{"compound": "pyrochlore La2Sn2O7", "system": "tin-site iron, 1 in 8", "method": "vdW-DF2", "remark": "doubtful: it includes the strain energy of another functional's geometry", "energy of substitution [eV]": 1.85}
{"compound": "Pd8Sn", "space_group": "I4/mmm", "system": "(1 1 0)-oriented surface, 11.7 Å film", "method": "TM", "D(E) averaged from about 0.2 eV below to about 0.2 eV above EF [states/eV per atom]": 1.098}
{"compound": "LiPoO2Br", "space_group": "P2_1/m", "system": "(0 1 0)-oriented surface, 6.1 Å film", "method": "HSE06", "EA [eV]": 2.87}
{"compound": "TaMn2Si", "space_group": "Fm-3m", "system": "silicon-site zinc, 1 in 8", "method": "HSE12", "spin polarization ratio near the Fermi energy [%]": -99.99, "total spin moment per cell [μ_B]": 10}
{"compound": "CoCu4Al5", "space_group": "C2/m", "method": "PBEsol", "remark": "without LO-TO splitting", "highest optical phonon frequency at Γ [cm-1]": 384}
{"compound": "Hf5In2", "space_group": "C2/m", "system": "(1 0 0)-oriented surface, 6.3 Å film", "method": "PBEsol", "surface energy [J/m^2]": 1.84}
{"compound": "La2Cu3Al", "space_group": "P6_3/mmc", "system": "(10-10)-oriented surface, 4.8 Å film", "method": "vdW-DF3-opt1", "WF [eV]": 2.70}
{"compound": "CoPtZn2", "space_group": "Fm-3m", "system": "(1 1 0)-oriented surface, 6.2 Å film", "method": "r2SCAN", "net magnetization [μB/atom]": 0.45}
{"compound": "Ca4Cu6AlInSn8", "space_group": "I-42m", "method": "r2SCAN", "theoretical density [g/cc]": 6.149, "mean nearest-neighbor separation [Å]": 2.762, "length of lattice vector a [Å]": 6.162, "unit-cell parameter c [Å]": 23.23, "average distance from Al to its 8 nearest neighbors [Å]": 2.889, "average distance from In to its 8 nearest neighbors [Å]": 2.956}
{"compound": "Cu2ZnGeS4", "space_group": "Fmm2", "method": "MN12-SX", "computed band-gap energy [eV]": 1.46, "experiment": "Cu2ZnGeS4 (phase not stated): band gap 2.04 eV"}
{"compound": "Sn2Ge6Se3STe4", "space_group": "Pm", "method": "PBEsol", "V/N [A^3/atom]": 24.9}
{"compound": "wurtzite BN", "system": "boron-site chromium, 1 in 24", "method": "HSE06+SOC", "remark": "doubtful", "computed width of the largest electronic gap close to EF [eV]": 2.075, "experiment": "undoped BN (hexagonal, P63/mmc): band gap 6.0 eV"}
{"compound": "IrPt6Pd", "space_group": "P4/mmm", "system": "neutral missing iridium atom, 32-atom cell", "method": "AM05", "D(E) averaged from about 0.4 eV below to about 0.4 eV above EF [states/eV per atom]": 1.469}
{"compound": "Hg2Zn2STe3", "space_group": "Cm", "system": "Al substituting for Zn (next to 4 Te), 1 in 8", "method": "r2SCAN", "energy of substitution [eV]": 0.57}
{"compound": "NaO", "space_group": "Immm", "method": "r2SCAN+rVV10", "computed band-gap energy [eV]": 2.49}
{"compound": "Ta3W3Al2", "space_group": "R32", "method": "rev-vdW-DF2", "D(E) averaged from about 0.4 eV below to about 0.4 eV above EF [states/eV per atom]": 0.885}
{"compound": "Sr3Ru4Sn4", "space_group": "I-42m", "system": "neutral strontium interstitial, 33-atom cell", "method": "optB88-vdW", "D(E) averaged from about 0.4 eV below to about 0.4 eV above EF [states/eV per atom]": 0.689}
{"compound": "MgIn2CuAl3Ge2", "space_group": "Amm2", "method": "r2SCAN", "theoretical density [g/cc]": 5.406, "mean nearest-neighbor separation [Å]": 2.646, "length of lattice vector a [Å]": 4.097, "unit-cell parameter b [Å]": 11.69, "unit-cell parameter c [Å]": 6.973, "average distance from Mg to its 11 nearest neighbors [Å]": 3.031}
{"compound": "RhPd5", "space_group": "Cmmm", "system": "(010) surface, 11.6 Å film", "method": "WC", "D(E) averaged from about 0.2 eV below to about 0.2 eV above EF [states/eV per atom]": 2.103}
{"compound": "SrRhGa3", "space_group": "I4mm", "system": "(1 0 0)-oriented surface, 13.0 Å film", "method": "HSEsol", "remark": "doubtful: it includes the strain energy of another functional's geometry", "surface energy [J/m^2]": 1.06}
{"compound": "thortveitite-type In2Si2O7", "system": "indium-site mercury, 1 in 6", "method": "MACE-MPA-0 (machine-learned potential)", "energy of substitution [eV]": 4.23}
{"compound": "kotulskite (PdTe)", "space_group": "P63/mmc", "system": "Hf substituting for Pd, 1 in 16", "method": "r2SCAN+SOC", "energy of substitution [eV]": -0.84}
{"compound": "Hf6ZnSn2", "system": "(10-10) slab, about 13 Å thick (on the ordered crystal's own axes), with Pb for the outermost Sn", "method": "vdW-DF3-opt2", "WF [eV]": 4.28}
{"compound": "V3Ir", "space_group": "Fm-3m", "method": "r2SCAN", "V/N [A^3/atom]": 13.3, "experiment": "V3Ir (Pm-3n): volume 13.70 Å³/atom (diffraction)"}
{"compound": "Ta2MoPt", "space_group": "P4/mmm", "method": "r2SCAN+SOC", "D(E) averaged from about 0.4 eV below to about 0.4 eV above EF [states/eV per atom]": 0.751}
{"compound": "Sr2AlNbO6", "space_group": "Fm-3m", "system": "aluminum-site chromium, 1 in 4", "method": "r2SCAN", "total spin moment per cell [μ_B]": 3, "maximum local spin moment [μ_B]": 2.431}
{"compound": "TbNiBC", "space_group": "P4/nmm", "system": "nickel-site cobalt, 1 in 8", "method": "PBEsol", "energy of substitution [eV]": 0.05}
{"compound": "Hf2Ta2Se7Te", "space_group": "Pm", "system": "selenium-site bismuth (site 5 of 7), 1 in 14", "method": "r2SCAN", "remark": "doubtful: it includes the strain energy of another functional's geometry", "energy of substitution [eV]": 2.51}
{"compound": "ZrCl", "space_group": "P-3m1", "system": "sheet, 1 layer", "method": "r2SCAN+SOC", "computed band-gap energy [eV]": 0.00}
{"compound": "TiTa2Nb2", "space_group": "C2/m", "system": "(1 0 0)-oriented surface, 13.4 Å film", "method": "HISS", "WF [eV]": 3.76}
{"compound": "MoB", "space_group": "C2/c", "system": "Zr substituting for Mo, 1 in 14", "method": "AM05", "D(E) averaged from about 0.4 eV below to about 0.4 eV above EF [states/eV per atom]": 0.425}
{"compound": "Nb2WMoC4", "space_group": "P3m1", "system": "(11-20)-oriented surface, 5.9 Å film", "method": "PBEsol", "surface energy [J/m^2]": 3.28}